Calculated properties

- SrPtSi2 (space group R-3m): PBEsol near-Fermi-level density of states (DOS, window half-width ≈ 0.2 eV) 0.312 states/eV per atom, mean magnitude of the group velocity on the Fermi surface 6.683 10⁵ m/s, Hill shear modulus 30.84 GPa, E_VRH 82.82 GPa, single-crystal elastic constant C11 183.2 GPa, single-crystal elastic constant C12 110.1 GPa
- tetragonal Sr2SeTe (space group P4/mmm): PBEsol calculated electronic band gap 1.7 eV
- ScGe2 (space group Cmcm), +2.4% uniaxial strain along [001]: PBEsol calculated electronic band gap 0.0 eV; vs experiment: unstrained ScGe2 (Cmcm): band gap = 0 eV (a metal, no gap)
- monoclinic Y5Pb2O12 (space group C2/m), fixed Y5Ge2O12 cell: PBEsol lowest zone-centre optic mode frequency (negative when imaginary) 44.89 cm^-1